Calculated properties

formula; space group; system; lab value; theory; remark; volume [Å³ per atom]
Ni₅Mo; #189; under 10 GPa pressure; -; OFR2; -; 10.7
Ni₂Mn; #11; uniaxial strain ε = +1.5% along [100]; -; DFT (PBEsol); -; 10.8
TiS₂; #136; -; TiS2 (C2/m): volume = 39.12 Å³/atom (diffraction); GFN1-xTB (tight binding); doubtful: it relaxed to a cell whose proportions differ from the given one's by over 8%; 18.2
CO₂; #60; -; CO2 (Pa-3): volume = 14.82 Å³/atom (150 K, diffraction); DFT (LDA); -; 12.6
Cd₂Zn₂SSe₃; #113; -; -; DFT (PBEsol); -; 24.2
Bi₂Se₂Te; #160; -; Bi2Se2Te (R-3m): volume = 29.43 Å³/atom (diffraction); HSE06+D3(BJ); -; 28.8
BiGaO; #166; -; -; DFT (r2SCAN); -; 18.3
ZnAg₄Sr; #187; biaxial ε∥ = +2%, (0001) plane; -; DFT (r2SCAN); -; 21.6